| Crystal | Symmetry | System | lab value | Functional | Remark | Calculated energy band gap [eV] |
|---|---|---|---|---|---|---|
| bromargyrite (AgBr) | - | structure relaxed at the r²SCAN level | band gap 2.71 eV (indirect) | LAK | - | 1.76 |
| AgTe | Pnma | - | band gap 0.73 eV (orthorhombic) | HSEsol | - | 0.77 |
| Pb3Bi(PO4)3 | Cc | on the r2SCAN structure | - | DD-r2SCANH with spin-orbit coupling | - | 5.36 |
| K₂Mg(CO₃)₂ | R-3m | - | - | HSE06+D3 | - | 6.25 |
| thulium sulfide (Tm₂S₃) | Ia-3 | - | Tm2S3 (cubic): band gap 2.43 eV | OFR2 | 4f levels left out | 2.31 |
| CuAlTe2 | I-42d | - | band gap 2.18 eV (single crystal, 80 K, absorption edge from transmission and reflection) | rev-vdW-DF2 | - | 1.04 |
| BaCuSeF | P4/nmm | structure relaxed at the r²SCAN level | band gap 3.0 eV (optical measurement) | HSE06 hybrid DFT | - | 2.54 |
| Cs2AgInCl6 double perovskite | Fm-3m | on the r2SCAN+rVV10 structure | - | r2SCAN0 | - | 3.48 |